CaMgCo$_{2}$Si$_{2}$ (P$\bar{3}$m1, No. 164), at 3 GPa by r²SCAN => magnetic moment 0.17 μB per atom
BaBiSbO$_{6}$ (P312, No. 149), on the lattice of BaBiAsO6 by r²SCAN => electron effective mass 0.54 electron masses
UPTe (P4/nmm, No. 129) by SevenNet-l3i5 (machine-learned potential) (remark: doubtful: it relaxed to a cell whose proportions differ from the given one's by over 8%; without LO-TO splitting) => highest zone-center phonon 309 cm⁻¹
InGa2B2As5 (R3m) by PBEsol => calculated band gap 0.00 eV
D019 Fe$_{3}$Ga by PBEsol => lattice constant a 5.094 Å, lattice constant c 4.113 Å, density 8.526 g/cm³, mean distance to the nearest neighbour 2.469 Å, shortest distance from Ga to its first shell of neighbours 2.548 Å, longest distance from Ga to its first shell of neighbours 2.563 Å
ZrFeGa (P-62m) by r²SCAN => formation energy -0.24 eV per atom
orthorhombic KCN (Pmmn, No. 59) by r²SCAN => elastic Debye temperature 233.5 K; vs experiment: KCN (NaCl structure, Fm-3m): Debye temperature 123 K (from elastic constants, from measured elastic constants)
MgCdSTe (R3m, No. 160) by PET-MAD-S 1.6 (machine-learned potential) => elastic constant C44 15.00 GPa, Poisson's ratio (Hill average) 0.336, longitudinal speed of sound in a polycrystal 3.988 km/s, transverse speed of sound in a polycrystal 1.981 km/s, elastic Debye temperature 215.6 K
TaRe$_{2}$Se$_{4}$Te$_{2}$ (P3m1, No. 156) by r2SCAN+D3(BJ) => density of states within about 0.2 eV of the Fermi level 0.786 states/eV per atom
NbAu$_{2}$Co (P4/mmm, No. 123), on the lattice of NbIr2Co by HSE06 => magnetic moment 0.57 μB per atom
Be$_{2}$HgSe$_{3}$ (Cc, No. 9) by LDA (remark: doubtful: it includes the strain energy of another functional's geometry) => formation energy -0.58 eV per atom
Sr$_{3}$Sn$_{2}$O$_{7}$ (Cmcm, No. 63) by PBEsol => volume 14.1 Å³ per atom; vs experiment: volume 14.12 Å³/atom (diffraction)
Li$_{2}$Ga$_{2}$SiS$_{6}$ (Cc, No. 9) by r²SCAN => calculated smallest direct gap 3.015 eV
CdAlGaS2Te2 (C2) by PBEsol => calculated band gap 1.18 eV
HfW2 (P63/mmc) by HSE06 => calculated band gap 0.00 eV
ZnSn$_{2}$O$_{5}$ (C2/c, No. 15) by HSE06 => calculated band gap 2.87 eV
Sc$_{3}$Sb$_{2}$Te (P$\bar{3}$m1, No. 164) by MACE-MPA-0 (machine-learned potential) => shear modulus (Hill average) 39.15 GPa, Young's modulus (Hill average) 97.14 GPa, elastic constant C11 111.3 GPa, elastic constant C12 31.50 GPa, elastic constant C13 44.36 GPa, elastic constant C33 99.02 GPa
CClN (P4/nmm, No. 129) by PET-MAD-S 1.6+D3(BJ) (machine-learned potential) (remark: without LO-TO splitting) => highest zone-center phonon 2209 cm⁻¹; vs experiment: CClN (Pmmn): highest zone-centre phonon 2210 cm⁻¹ (polycrystal, 78 K, Raman)
C12H8AgN5O3 (C2, #5), pressure: 1 GPa by r2SCAN+D3(BJ)-ATM => electron effective mass 2.20 electron masses
Mn4GaAl3 (Pmmm), spins ferromagnetic by LDA => density of states within about 0.4 eV of the Fermi level 0.656 states/eV per atom, spin polarisation near the Fermi level -27.47 %, largest spin moment on one atom 2.341 μB
CoFe2Se4 (C2/m) by HSE06 => calculated band gap 0.00 eV
AgAuCl$_{4}$ (C2/m, No. 12), +3% uniaxial strain along [001] by GW (G₀W₀@PBE) => calculated band gap 2.58 eV
HfSnSe4 (P-1) by r2SCAN+D3(BJ) => volume 26.3 Å³ per atom
SrIr$_{2}$O$_{6}$ (P$\bar{3}$1m, No. 162), +0.75% uniaxial strain along [0001] by PBEsol (remark: doubtful) => energy relative to the unstrained cell 0.026 meV/atom, uniaxial stress, positive in tension 0.493 GPa